First-principles data

| formula | space group | case | functional | remark | result | measured |
|---|---|---|---|---|---|---|
| manganese thiophosphate (MnPS$_{3}$) | C2/m, monoclinic | - | RPBE | it relaxed far from the starting structure; in its own antiferromagnetic order | magnetization M 0.00 μ_B/atom | - |
| MgCu2-type HfMo$_{2}$ | - | - | PBE | - | a 7.576 Å | a = 7.577 Å (diffraction) |
| alpha-pentatantalum trisilicide | I4/mcm, tetragonal | - | revTPSS | - | volume 15.6 A^3/atom | volume = 15.44 Å³/atom (diffraction) |
| cubic perovskite potassium tantalum oxide | - | - | HSE06, corrected for spin-orbit coupling | - | theoretical E$_{gap}$ 3.45 eV | band gap = 3.6 eV (perovskite) |
| rock-salt lithium chloride | - | - | PET-OMat, harmonic, on a structure that the potential relaxed and DFT didn't | - | frequency of the q = 0 transverse optical mode 170 cm-1 | zone-centre TO phonon = 191 cm⁻¹ (table mostly at 300 K) |
| C15 CaAl2 | Fd-3m | - | PBE0 | - | volume 21.4 A^3/atom | volume = 21.49 Å³/atom (diffraction) |
| Heusler Ni$_{2}$TiSn | - | - | revPBE+D3 | - | magnetization M 0.00 μ_B/atom | - |
| rock-salt rubidium bromide | Fm$\bar{3}$m, cubic | geometry optimized at the r²SCAN+rVV10 level | HISS | - | theoretical E$_{gap}$ 6.06 eV | band gap = 7.2 eV (NaCl structure) |
| C14 ScOs$_{2}$ | - | - | rev-vdW-DF2 | - | volume 16.5 A^3/atom | - |
| antifluorite dimagnesium plumbide | - | - | LDA | - | formation energy -0.13 eV/atom | formation enthalpy = -52.72 kJ/mol, or -0.1821 eV/atom |
| Li3Al2 | R-3m | - | MS2 | - | volume 15.9 A^3/atom | - |
| K$_{4}$Ge(P$_{2}$S$_{6}$)$_{2}$ | C2/c, monoclinic | - | r²SCAN0 | - | formation energy -0.82 eV/atom | - |
| delafossite copper(I) chromite | - | - | PBEsol | without LO-TO splitting | top zone-centre optical mode 688 cm-1 | highest zone-centre phonon = 703 cm⁻¹ (3-layer polytype, powder, Raman) |
| rhombohedral tetraboron carbide | R$\bar{3}$m, rhombohedral | using the r²SCAN-relaxed structure | CAM-B3LYP | - | theoretical E$_{gap}$ 5.47 eV | band gap = 2.0 eV (icosahedral) |
| cadmium thiogallate (CdGa$_{2}$S$_{4}$) | - | - | AM05 | - | volume 22.7 A^3/atom | volume = 22.37 Å³/atom (diffraction) |
| rubidium hexafluorozirconate (Rb$_{2}$ZrF$_{6}$) | P$\bar{3}$m1, trigonal | - | LDA | - | top Γ-point phonon frequency ν$_{max}$ with the long-range dipole-dipole (LO-TO) correction 598 cm-1 | - |
| LuCoC2 | Amm2 | - | BLYP | - | magnetization M 0.00 μ_B/atom | - |
| SCOC (Sr$_{2}$CuO$_{2}$Cl$_{2}$) | I4/mmm, tetragonal | - | r²SCAN0 | - | theoretical E$_{gap}$ 4.33 eV | optical gap = 2.0 eV (roughly, at the peak of the charge-transfer exciton, at an unstated temperature, from the optical absorption spectrum) |
| wolframite nickel(II) tungstate | - | - | r²SCAN+D4 | - | volume 10.5 A^3/atom | volume = 10.65 Å³/atom (diffraction) |
| manganese dibromide (MnBr$_{2}$) | P$\bar{3}$m1, trigonal | - | r²SCANh | - | spin magnetic moment of Mn 4.55 Bohr magnetons | ordered moment = 5 μB (trigonal, for Mn, 1.35 K) |
| cubic BaZrO3 | Pm-3m | on the r2SCAN structure | LAK | - | theoretical minimum direct band gap 4.13 eV | smallest direct gap = 4.89 eV (cubic perovskite, UV-visible transmittance) |
| Li(H2SeO3)(HSeO3) | Pc | - | r²SCAN+D4 | - | volume 10.6 A^3/atom | volume = 10.82 Å³/atom (diffraction) |
| uranium diboride (UB$_{2}$) | P6/mmm, hexagonal | - | BEEF-vdW | - | volume 11.1 A^3/atom | volume = 11.28 Å³/atom (diffraction) |
| galaxite (manganese aluminum oxide) | - | - | HSEsol | - | bulk modulus K 210 GPa | bulk modulus = 200 GPa (single crystal, Brillouin scattering) |
| RbPSe$_{6}$ | Pca2$_{1}$, orthorhombic | geometry optimized at the r²SCAN+rVV10 level | r²SCANh | - | theoretical minimum direct band gap 2.69 eV | - |
| trigonal Se | P3221 | - | HSE06+D3 | - | theoretical E$_{gap}$ 1.54 eV | band gap = 1.89 eV (300 K) |
| honeycomb sodium iridate | - | - | PBE0 | the highest polar mode's | frequency of the q = 0 transverse optical mode 587 cm-1 | - |
| manganese distannide (MnSn$_{2}$) | I4/mcm, tetragonal | - | PET-OMATPES (a learned potential that was trained on r²SCAN), at its own relaxed structure and not DFT's | - | formation energy -0.01 eV/atom | formation enthalpy = -27.4 kJ/mol (tetragonal, 298 K) |
| Th3P4-type Nd$_{3}$Te$_{4}$ | - | - | BLYP | - | formation energy -1.39 eV/atom | - |
| rock-salt lanthanum monoantimonide | - | - | r²SCAN+D4 | - | volume 35.0 A^3/atom | volume = 33.93 Å³/atom (diffraction) |
| hcp cobalt metal | P6$_{3}$/mmc, hexagonal | - | AM05 | - | a 2.455 Å; cell length c 3.963 Å | a = 2.51, c = 4.09 Å (hcp, 298 K) |
| HoAu$_{2}$ | I4/mmm, tetragonal | - | optB86b-vdW | - | volume 20.3 A^3/atom | volume = 20.15 Å³/atom (diffraction) |